Computed values

Measurements on unstrained NaNO2 (Imm2) find an optical gap of 3.22 eV (77 K, optical absorption onset). GW (G₀W₀@PBE) gives ferroelectric NaNO2 (+1.5% shear strain between [001] and [100]) a calculated electronic band gap of 6.55 eV. In the lab, unstrained PtRb2C2 (P-3m1) shows a highest zone-centre phonon of 1833 cm⁻¹ (powder, Raman). PBE gives PtRb2C2 (space group P-3m1) (on the lattice of K2PtC2) (remark: without LO-TO splitting) an ω_max(Γ) of 1809 cm⁻¹. r2SCAN+rVV10 gives RhRu5 (space group P-3m1) a volume per atom of 13.5 A^3/atom. PBEsol predicts that V2H (space group I41/amd) (-3% biaxial strain in the (001) plane, other dimensions held) (remark: doubtful) has an energy relative to the unstrained structure of 28.10 meV per atom.